DFT results

W2EuB6 (space group Immm, No. 71) was studied in GGA-PBE, where its shear modulus equals 163 GPa and its Young's modulus equals 398 GPa. Within r2SCAN meta-GGA, Lu3O4I (space group Cmcm) is found to have an electronic permittivity by r2SCAN of 4.33. ZnSiN2 (space group I-42d, No. 122) was studied in r2SCAN meta-GGA, where its volume equals 10.2 Å³/atom. Within r2SCAN+U, FeCoRb2O4 (space group Pc, No. 7) is found to have a volume of 16.9 Å³/atom. In the lab, ZnNaPO4 (P21/c) shows a volume of 12.75 Å³/atom (diffraction). ZnNaPO4 (space group P21/c, No. 14) was studied in r2SCAN meta-GGA, where its volume equals 13.6 Å³/atom. SrGeP2 (space group Pna21, No. 33) was studied in HSE06 hybrid DFT, where its theoretical least direct gap equals 2.28 eV. Within a test of r2SCAN+U+rVV10's magnetic order (no splitting calculated), CrV2F6 (space group P21/c) is found to have a mean altermagnetic splitting in HSE06 of 0.000 eV. orthorhombic ReO2 was studied in r2SCAN meta-GGA, where its bulk modulus equals 293 GPa. Within r2SCAN+rVV10, Th2AcPS4 (space group I4/mcm, No. 140) is found to have a mass that the first step gives off as S of 1.9 %. Within G0W0 with spin-orbit coupling, LiBa2(HF2)F4 (space group Amm2) is found to have a theoretical band gap of 10.43 eV. Within r2SCAN meta-GGA, Cu4YGd (space group Imm2, No. 44) is found to have a shear modulus of 20 GPa and a Young's modulus of 55 GPa. In the lab, CdNaAs (Pnma) shows a volume of 22.71 Å³/atom (diffraction). Within r2SCAN meta-GGA, CdNaAs (space group P63/mmc, No. 194) is found to have a volume of 24.3 Å³/atom. Measurements on Sn6NiLu2 (Cmmm) find a volume of 23.24 Å³/atom (diffraction). Sn6NiLu2 (space group Cmmm, No. 65) was studied in GGA-PBE, where its volume equals 23.9 Å³/atom. NiCuNa2O4 (space group C2/m, No. 12) (double counting: following, kelvin: 600) was studied in PBEsol+DMFT at 600 K, paramagnetic, where its gap of the paramagnet by DMFT equals 0.3 eV, its paramagnet's largest lasting local moment along one axis by DMFT equals 1.0 μB and its largest instantaneous local moment along one axis by DMFT equals 1.34 μB. Within r2SCAN meta-GGA, Y2Te3 (space group P-4m2, No. 115) is found to have a theoretical band gap of 0.22 eV. Experimentally, BeLi2SiO4 (liberite, Pc) has a density of 2.69 g/cm³ (from X-ray cell). Within GGA-PBE, BeLi2SiO4 (space group C2221, No. 20) is found to have a density of 2.57 g/cm³, an energy above competing phases of 5 meV/atom and a cohesive energy of 5.61 eV/atom.